MnGa7Al24N32 (space group Cm); r²SCAN (remark: the magnetic order is undecided); largest atomic moment 3.15 μB; magnetisation 0.07 T; lead of parallel spins over the best other order 0.0 meV per magnetic atom
InCoFe6 (space group P4/mmm, #123); r²SCAN; largest atomic moment 2.88 μB; magnetisation 2.05 T; size of the spin polarisation at Fermi level 11 %; lead of parallel spins over the best other order 96 meV per magnetic atom
Pt4Ni (space group I4/m, #87); r²SCAN; largest atomic moment 1.05 μB; magnetisation 0.40 T; size of the spin polarisation at Fermi level 44 %; lead of parallel spins over the best other order 29 meV per magnetic atom
V7IrAg8F48 (space group P-1, #2); r²SCAN (remark: the magnetic order is undecided); largest atomic moment 0.82 μB; magnetisation 0.03 T; lead of parallel spins over the best other order 0.0 meV per magnetic atom
delafossite FeCuO2; r²SCAN; largest atomic moment 3.86 μB; magnetisation 0.00 T; lead of parallel spins over the best other order -34 meV per magnetic atom; vs observed: ordered moment = 4.4 μB (delafosite, for Fe), saturation moment per atom = 1.25 μB (delafossite, rhombohedral, powder, in a saturating field, 8 K, pulsed-field magnetization)
Ta2NiBa3O9 (space group P-3m1, #164); r2SCAN+U; largest atomic moment 1.74 μB; magnetisation 0.00 T; lead of parallel spins over the best other order -1 meV per magnetic atom
NiSr2LiN2 (space group Pmmm, #47); r²SCAN; largest atomic moment 0.47 μB; magnetisation 0.00 T; lead of parallel spins over the best other order -31 meV per magnetic atom
NiCsAsO4 (space group R-3, #148); r2SCAN+U; largest atomic moment 1.72 μB; magnetisation 0.00 T; lead of parallel spins over the best other order -5 meV per magnetic atom
Mo11W12TiO48 (space group Cmmm, #65); r2SCAN+U (remark: the magnetic order is undecided); largest atomic moment 1.75 μB; magnetisation 0.61 T; lead of parallel spins over the best other order -1 meV per magnetic atom
V3NbO8 (space group P2/m, #10); HSE06 (remark: the magnetic order is undecided); largest atomic moment 1.48 μB; magnetisation 0.37 T; lead of parallel spins over the best other order 0.0 meV per magnetic atom
Mo3TiSc17O36 (space group P1, #1); r²SCAN (remark: the magnetic order is undecided); largest atomic moment 0.48 μB; magnetisation 0.02 T; lead of parallel spins over the best other order 0.0 meV per magnetic atom
BaCrP2O8 (space group C2/m, #12); r2SCAN+U (remark: the magnetic order is undecided); largest atomic moment 1.78 μB; magnetisation 0.15 T; lead of parallel spins over the best other order 0.0 meV per magnetic atom
Ru2BiO6 (space group P-31m, #162); r²SCAN; largest atomic moment 1.29 μB; magnetisation 0.00 T; lead of parallel spins over the best other order -39 meV per magnetic atom
ReSc6O12 (space group R-3, #148); r2SCAN+rVV10 (remark: the magnetic order is undecided); largest atomic moment 0.44 μB; magnetisation 0.00 T; lead of parallel spins over the best other order 0.0 meV per magnetic atom
GaCo4Mn3 (space group I4/mmm, #139); r²SCAN; largest atomic moment 3.12 μB; magnetisation 1.55 T; size of the spin polarisation at Fermi level 72 %; lead of parallel spins over the best other order 25 meV per magnetic atom
CaFe4As3 (space group Pnma); r²SCAN; largest atomic moment 2.85 μB; magnetisation 0.00 T; size of the spin polarisation at Fermi level 0.00 %; lead of parallel spins over the best other order -43 meV per magnetic atom
ordered V3Sn0.75Si0.25 (space group Pmmm, #47); r²SCAN; largest atomic moment 1.23 μB; magnetisation 0.00 T; size of the spin polarisation at Fermi level 0.00 %; lead of parallel spins over the best other order -36 meV per magnetic atom
Hf12TiN7 (space group R-3); r²SCAN (remark: the magnetic order is undecided); largest atomic moment 0.56 μB; magnetisation 0.00 T; size of the spin polarisation at Fermi level 0.00 %; lead of parallel spins over the best other order -3.7 meV per magnetic atom
Co3ThSi2 (space group P6/mmm, #191); r²SCAN (remark: the magnetic order is undecided); largest atomic moment 0.39 μB; magnetisation 0.00 T; size of the spin polarisation at Fermi level 0.00 %; lead of parallel spins over the best other order -2 meV per magnetic atom
FeDy2N3 (space group Immm, #71); r2SCAN+U (remark: 4f moments left out); largest atomic moment 2.47 μB; magnetisation 0.00 T; lead of parallel spins over the best other order -149 meV per magnetic atom
Ti5Ba2O9 (space group Pmm2, #25); r2SCAN+U; largest atomic moment 0.68 μB; magnetisation 0.00 T; lead of parallel spins over the best other order -50 meV per magnetic atom
Cd7CrSi8As4P12 (space group P1, #1); r2SCANh; largest atomic moment 3.38 μB; magnetisation 0.00 T
MoTaCa2O6 (space group P21/m, #11); HSE06; largest atomic moment 1.52 μB; magnetisation 0.00 T; lead of parallel spins over the best other order -101 meV per magnetic atom
Li2Ni3Si3O10 (space group C2/c); r2SCAN+U (remark: the magnetic order is undecided); largest atomic moment 1.71 μB; magnetisation 0.13 T; lead of parallel spins over the best other order -3 meV per magnetic atom
CrO5P (space group P4/n, #85); r2SCAN+rVV10; largest atomic moment 0.79 μB; magnetisation 0.15 T; lead of parallel spins over the best other order 1 meV per magnetic atom
LiTi5Sb3 (space group P63/mcm); r2SCAN+rVV10; largest atomic moment 0.84 μB; magnetisation 0.05 T; size of the spin polarisation at Fermi level 6 %; lead of parallel spins over the best other order -39 meV per magnetic atom
beta-Co2P2O7; r²SCAN; largest atomic moment 2.58 μB; magnetisation 0.00 T; lead of parallel spins over the best other order -3.2 meV per magnetic atom
Ni7PbGe12O32 (space group Cm, #8); r2SCAN+U (remark: the magnetic order is undecided); largest atomic moment 1.70 μB; magnetisation 0.04 T; lead of parallel spins over the best other order -1 meV per magnetic atom
VGaO3 (space group P63/mmc, #194); r2SCAN+U (remark: the magnetic order is undecided); largest atomic moment 1.62 μB; magnetisation 0.45 T; lead of parallel spins over the best other order 0.0 meV per magnetic atom
TiScGe (space group I4/mmm, #139); r²SCAN; largest atomic moment 0.91 μB; magnetisation 0.34 T; size of the spin polarisation at Fermi level 42 %; lead of parallel spins over the best other order 34 meV per magnetic atom
SnMg2Gd (space group I4/mmm, #139); r²SCAN (remark: the magnetic order is undecided); largest atomic moment 7.36 μB; magnetisation 0.92 T; size of the spin polarisation at Fermi level 24 %
CeMoF6 (space group Fm-3m); r2SCAN+U (remark: the magnetic order is undecided); largest atomic moment 1.76 μB; magnetisation 0.00 T; lead of parallel spins over the best other order -1 meV per magnetic atom